Simulation summary

According to HSE06 hybrid DFT, orthorhombic aluminum arsenate (AlAsO4) (#65) has an atomic volume of 8.9 Å³/atom. When AlAsO4 (P3121) is measured, the volume is 13.68 Å³/atom (diffraction).
According to r2SCAN meta-GGA, triclinic Ag4S3O3 (#1) (+2% equibiaxial strain in (100), other strain components zero) has a min. optical phonon freq. at Γ (imag. as negative) of 79.00 cm^-1.
At the OFR2 level, NbSn2 (I4/mcm) shows an atomic volume of 22.0 Å³/atom. In experiments on NbSn2 (Fddd), the volume is 22.19 Å³/atom (diffraction).
At the DFT-LDA level, tetragonal Fe2AlGe (#123) shows a near-Fermi-level density of states (DOS, window half-width ≈ 0.4 eV) of 0.886 states/eV per atom and a highest spin magnetic moment among all atomic sites of 0.000 Bohr magnetons.
At the PBEsol+DMFT level, VGe (P213) shows a maximum long-time d-shell magnetic moment in the paramagnetic phase of 0.186 Bohr magnetons, a maximum instantaneous local moment of a d shell of 1.902 Bohr magnetons and a mass enhancement m*/m of 1.283.
According to rVV10, alpha-Bi2SeO5 (#39) (+4.5% equibiaxial strain in (001), other strain components zero) (remark: without LO-TO splitting) has a maximum zone-center phonon frequency (no LO-TO splitting) of 737 cm^-1.
At the SOGGA level, orthorhombic Cu2PbTe3 (#44) shows a near-Fermi-level density of states (DOS, window half-width ≈ 0.2 eV) of 0.526 states/eV per atom.
At the r2SCAN+SOC level, cubic ordered FrCl0.25Br0.75 (#221) shows an electron band mass of 0.35 m_0.